First-principles data

crystal; symmetry; system; functional; remark; result; measured
CsHF; C2/m; -; r²SCAN; without LO-TO splitting; highest phonon wavenumber at q = 0 (without LO–TO splitting) 4234 cm^-1; -
CuSi2P3; Imm2; at p = 12 GPa; PBEsol; -; "minimum optical phonon frequency ω_min at the Γ point (imaginary modes negative) 51.01 cm^-1; mean phonon thermal conductivity κph at a temperature of 300 K 17.55 W/m-K; average lattice thermal conductivity of the isotopically pure crystal at 300 K 17.80 W/m-K"; -
Hf4PtZn; P4/mmm; -; r²SCAN; -; ρ0 × λ (∥ c) 19.73 10⁻¹⁶ Ω m²; -
In; I4/mmm; +3% biaxial strain in the (100) plane; r²SCAN; -; "average DOS within approximately ±0.2 eV of the Fermi level 0.419 states/eV per atom; mean Fermi velocity ⟨vF⟩ 15.97 10⁵ m/s; ħω_p (directional average) 10.39 eV; (ρλ)_avg over directions 7.449 10⁻¹⁶ Ω m²; average in-plane normal stress (+ tensile, − compressive) 1.838 GPa"; unstrained In (I4/mmm): plasma energy = 10.9 eV (unrestricted Drude plus two-Lorentz fit)